Simulation summary

Q: What does a learned potential, on a structure that the potential relaxed and DFT didn't give for Na2Fe4Co4Ge3Sb21 in R3?
A: The volume by a learned potential, on a structure that it relaxed and DFT didn't is 21.58 Å³ per atom, the formation energy by a learned potential, on a structure that it relaxed and DFT didn't is -0.124 eV per atom and the energy above rivals by a learned potential, on a structure that it relaxed and DFT didn't is 54 meV per atom.

Task: estimate the a learned potential, on a structure that the potential relaxed and DFT didn't result for Ir9Ge in P4/mmm.
Answer: volume by a learned potential, on a structure that it relaxed and DFT didn't 14.01 Å³ per atom, formation energy by a learned potential, on a structure that it relaxed and DFT didn't 0.043 eV per atom and energy above rivals by a learned potential, on a structure that it relaxed and DFT didn't 110 meV per atom

Q: What does a learned potential, on a structure that the potential relaxed and DFT didn't give for Ta2MnC in P6_3/mmc?
A: The volume by a learned potential, on a structure that it relaxed and DFT didn't is 14.35 Å³ per atom, the formation energy by a learned potential, on a structure that it relaxed and DFT didn't is -0.325 eV per atom and the energy above rivals by a learned potential, on a structure that it relaxed and DFT didn't is 213 meV per atom.

Task: estimate the a learned potential, on a structure that the potential relaxed and DFT didn't result for LiPtBi in P6_3/mmc.
Answer: volume by a learned potential, on a structure that it relaxed and DFT didn't 18.81 Å³ per atom, formation energy by a learned potential, on a structure that it relaxed and DFT didn't -0.367 eV per atom and energy above rivals by a learned potential, on a structure that it relaxed and DFT didn't 59 meV per atom

Q: What does a learned potential, on a structure that the potential relaxed and DFT didn't give for Li5CuSb2O8 in P-1?
A: The volume by a learned potential, on a structure that it relaxed and DFT didn't is 10.10 Å³ per atom, the formation energy by a learned potential, on a structure that it relaxed and DFT didn't is -1.896 eV per atom and the energy above rivals by a learned potential, on a structure that it relaxed and DFT didn't is 57 meV per atom.

Task: estimate the a learned potential, on a structure that the potential relaxed and DFT didn't result for La2HfO5 in P2_1/c.
Answer: volume by a learned potential, on a structure that it relaxed and DFT didn't 13.91 Å³ per atom, formation energy by a learned potential, on a structure that it relaxed and DFT didn't -3.864 eV per atom and energy above rivals by a learned potential, on a structure that it relaxed and DFT didn't 18 meV per atom

Task: estimate the a learned potential, on a structure that the potential relaxed and DFT didn't result for Ni2Pd6B in Pmmm.
Answer: volume by a learned potential, on a structure that it relaxed and DFT didn't 13.08 Å³ per atom, formation energy by a learned potential, on a structure that it relaxed and DFT didn't -0.121 eV per atom and energy above rivals by a learned potential, on a structure that it relaxed and DFT didn't 37 meV per atom

Q: What does a learned potential, on a structure that the potential relaxed and DFT didn't give for MgNi4Be8 in I4/mmm?
A: The volume by a learned potential, on a structure that it relaxed and DFT didn't is 9.58 Å³ per atom, the formation energy by a learned potential, on a structure that it relaxed and DFT didn't is -0.212 eV per atom and the energy above rivals by a learned potential, on a structure that it relaxed and DFT didn't is 108 meV per atom.

Q: What does a learned potential, on a structure that the potential relaxed and DFT didn't give for Nb3Mn2In3 in P4/mmm?
A: The volume by a learned potential, on a structure that it relaxed and DFT didn't is 18.12 Å³ per atom, the formation energy by a learned potential, on a structure that it relaxed and DFT didn't is 0.018 eV per atom and the energy above rivals by a learned potential, on a structure that it relaxed and DFT didn't is 132 meV per atom.

When BaS (Fm-3m) is measured, the volume is 32.58 Å³/atom (diffraction) and the formation enthalpy is -111 kcal/mol.
Task: estimate the a learned potential, on a structure that the potential relaxed and DFT didn't result for BaS in P63/mmc.
Answer: volume by a learned potential, on a structure that it relaxed and DFT didn't 31.63 Å³ per atom, formation energy by a learned potential, on a structure that it relaxed and DFT didn't -2.382 eV per atom and energy above rivals by a learned potential, on a structure that it relaxed and DFT didn't 75 meV per atom

Task: estimate the a learned potential, on a structure that the potential relaxed and DFT didn't result for BaV10O26 in P4.
Answer: volume by a learned potential, on a structure that it relaxed and DFT didn't 14.40 Å³ per atom, formation energy by a learned potential, on a structure that it relaxed and DFT didn't -2.288 eV per atom and energy above rivals by a learned potential, on a structure that it relaxed and DFT didn't 145 meV per atom

Q: What does a learned potential, on a structure that the potential relaxed and DFT didn't give for LaMn3B2 in P6/mmm?
A: The volume by a learned potential, on a structure that it relaxed and DFT didn't is 12.80 Å³ per atom, the formation energy by a learned potential, on a structure that it relaxed and DFT didn't is -0.166 eV per atom and the energy above rivals by a learned potential, on a structure that it relaxed and DFT didn't is 141 meV per atom.

Q: What does a learned potential, on a structure that the potential relaxed and DFT didn't give for MgBeC in P4/nmm?
A: The volume by a learned potential, on a structure that it relaxed and DFT didn't is 8.99 Å³ per atom, the formation energy by a learned potential, on a structure that it relaxed and DFT didn't is -0.016 eV per atom and the energy above rivals by a learned potential, on a structure that it relaxed and DFT didn't is 159 meV per atom.

Task: estimate the a learned potential, on a structure that the potential relaxed and DFT didn't result for K3Ge3Ta3SiO17 in P3m1.
Answer: volume by a learned potential, on a structure that it relaxed and DFT didn't 10.86 Å³ per atom, formation energy by a learned potential, on a structure that it relaxed and DFT didn't -2.563 eV per atom and energy above rivals by a learned potential, on a structure that it relaxed and DFT didn't 104 meV per atom

Q: What does a learned potential, on a structure that the potential relaxed and DFT didn't give for La8Al15 in R-3m?
A: The volume by a learned potential, on a structure that it relaxed and DFT didn't is 23.05 Å³ per atom, the formation energy by a learned potential, on a structure that it relaxed and DFT didn't is -0.476 eV per atom and the energy above rivals by a learned potential, on a structure that it relaxed and DFT didn't is 53 meV per atom.

Task: estimate the a learned potential, on a structure that the potential relaxed and DFT didn't result for Mn3IrB in P4/mmm.
Answer: volume by a learned potential, on a structure that it relaxed and DFT didn't 13.38 Å³ per atom, formation energy by a learned potential, on a structure that it relaxed and DFT didn't -0.041 eV per atom and energy above rivals by a learned potential, on a structure that it relaxed and DFT didn't 267 meV per atom